Simulation summary

When ErVO4 (I41/amd) is calculated with optB88-vdW (remark: 4f levels left out), the computed Eg is 2.87 eV.

We ran SCAN on NaB15 (Imma) and found that its formation energy from the elements is -0.07 eV per atom.

We ran r2SCANh on monoclinic dibismuth trimolybdenum dodecaoxide (#14) and found that its computed Eg is 3.67 eV. Experiment gives it a band gap of 2.88 eV.

When ErBiW2O9 (Pnma) is calculated with revPBE+D3, the formation energy from the elements is -2.24 eV per atom.

We ran vdW-DF-cx on RbTbSe2 (R-3m) and found that its lattice constant a is 4.190 Å and its unit-cell parameter c is 23.700 Å. In the lab, RbTbSe2 (R-3m) shows a = 4.22, c = 23.631 Å (153 K, diffraction).

We ran G0W0@PBE on cotunnite-type tin(II) chloride (#62) (geometry optimized at the r²SCAN+rVV10 level) and found that its computed minimum direct band gap is 4.76 eV. Measurements on it find a band gap of 3.9 eV.

When monoclinic Pr2Te4O11 (#15) is calculated with DFT (PBEsol), the lattice constant a is 12.624 Å, the lattice parameter b is 5.242 Å, the unit-cell parameter c is 16.319 Å and the lattice parameter β is 105.79 °.

We ran HSE06 hybrid DFT on triclinic Cs2In2(Te4O10)(TeO3)2 (#2) and found that its computed minimum direct band gap is 4.50 eV.

When 2H-tungsten(IV) selenide is calculated with revPBE+D3 (remark: without LO-TO splitting), the ω_max(Γ) is 311 cm-1. In experiments on it, the highest zone-centre phonon is 310 cm⁻¹ (resonant Raman scattering).

When AlB2-type magnesium diboride (#191) is calculated with BEEF-vdW, the volume per atom is 9.7 A^3/atom. When it is measured, the volume is 9.68 Å³/atom (diffraction).

We ran DFT-LDA on X2-Y2SiO5 (C2/c) and found that its lattice constant a is 14.306 Å, its lattice parameter b is 6.607 Å, its unit-cell parameter c is 10.235 Å and its lattice parameter β is 122.30 °. Experiment gives Y2SiO5 (C2/c) a = 14.406, b = 6.728, c = 10.421 Å (diffraction, on the paper's own axes).

When cubic Sc2O3 (Ia-3) is calculated with B3LYP, the volume per atom is 12.1 A^3/atom. Measurements on Sc2O3 (Ia-3) find a volume of 11.96 Å³/atom (diffraction).